At the OFR2 level, α-AlF3 [R-3c, no. 167] shows a volume of 11 Å³/atom. As measured, AlF3 (R-3c) has a volume of 10.90 Å³/atom (diffraction). According to PBEsol, PbSi3Ge4 [R3m] has a density of states within about 0.2 eV of the Fermi level of 0.158 states/eV per atom, a shear modulus (Hill average) of 31.81 GPa, a Young's modulus (Hill average) of 81.83 GPa, an elastic constant C11 of 109.8 GPa, an elastic constant C12 of 43.16 GPa and an elastic constant C13 of 37.68 GPa. According to r²SCAN, MgBeSi2As4 [I-4, no. 82] has a computed band gap of 1.5 eV. According to PET-OMat-S (machine-learned potential), Nb3Au2 [I4/mmm, no. 139] ([100] axis strained uniaxially by +3%) has a lowest optical phonon at the zone centre (negative if imaginary) of 79.10 cm⁻¹.